Simulation summary

MnP-type PdGe (space group Pnma), -2.25% strain along [001], no Poisson relaxation / DFT-PBE (remark: doubtful: the k-mesh, or the interpolation on it, may be too coarse) / density of electronic states g(E) within roughly 0.2 eV on either side of the Fermi level 0.242 states/eV per atom
PbSi4C5 (space group R3m) / DFT-PBE / theoretical E_gap 0.44 eV
delta-TaNi3, ε_[001] = -3.6%, uniaxial / DFT-PBEsol / distance from nickel to the furthest atom in its first coordination sphere 2.593 Å / mean lateral strain ε_lat 1.201 %
SrAg2Al2 (space group I4/mmm) / revPBE / heat of formation -0.28 eV atom⁻¹
defect chalcopyrite ZnIn2Se4 / DFT (LDA) / theoretical minimum direct band gap 0.855 eV [expt.: smallest direct gap = 1.82 eV (thiogallate, 300 K, optical)]
Mo3VS7Se (space group P3m1), -1% biaxial strain in the (0001) plane / rev-vdW-DF2 / theoretical E_gap 0.00 eV
Y3ScO6 (space group R-3) / PW91 (remark: doubtful: it includes the strain energy of another functional's geometry) / energy per atom referenced to the P3m1 structure -114.1 meV atom⁻¹
MgHg2S2Se (space group P3m1) / PET-OMAD-S (machine-learned potential) / softest optical mode frequency at q = 0 (negative if unstable) 20.44 cm⁻¹
CoCu (space group Cmmm), at 10 GPa / DFT-PBEsol / volume 10.5 Å^3/atom
Ti2SnO6 (space group C2), biaxially strained by +2% in the (001) plane, cell otherwise fixed / DFT-PBEsol (remark: doubtful) / harmonic average of the effective mass of holes over crystal directions 4.513 m0
zincblende BP, ε_[111] = -0.5%, uniaxial / PBE+D3(BJ) / theoretical minimum direct band gap 3.376 eV [expt.: BP (F-43m): smallest direct gap = 4.25 eV (film, photo- and electroreflectance)]
Al2Cu (space group P4/mmm) / DFT-PBE / density of electronic states g(E) within roughly 0.2 eV on either side of the Fermi level 0.306 states/eV per atom / avg. Fermi velocity vF 10.02 10⁵ m/s
ZnTe (space group F-43m) / PBE+D3 / theoretical E_gap 1.23 eV [expt.: band gap = 2.26 eV (298 K)]
BaAl2B2O7 (space group R32), +1.5% isotropic strain within the (0001) plane / DFT-PBEsol (remark: without LO-TO splitting) / ω_max(Γ) 1258 cm⁻¹
SnGe2Te3 (space group P1), P1 ordering, 56% unlike pairs / DFT-PBE / heat of formation -0.15 eV atom⁻¹
CrCoNi2B4 (space group Pm), +1.5% biaxial strain in the (001) plane, other dimensions held / MACE-MPA-0 (machine-learned potential) / ΔE vs. the undeformed cell 6.344 meV atom⁻¹ / direction-averaged in-plane stress σip (positive for tension) 8.118 GPa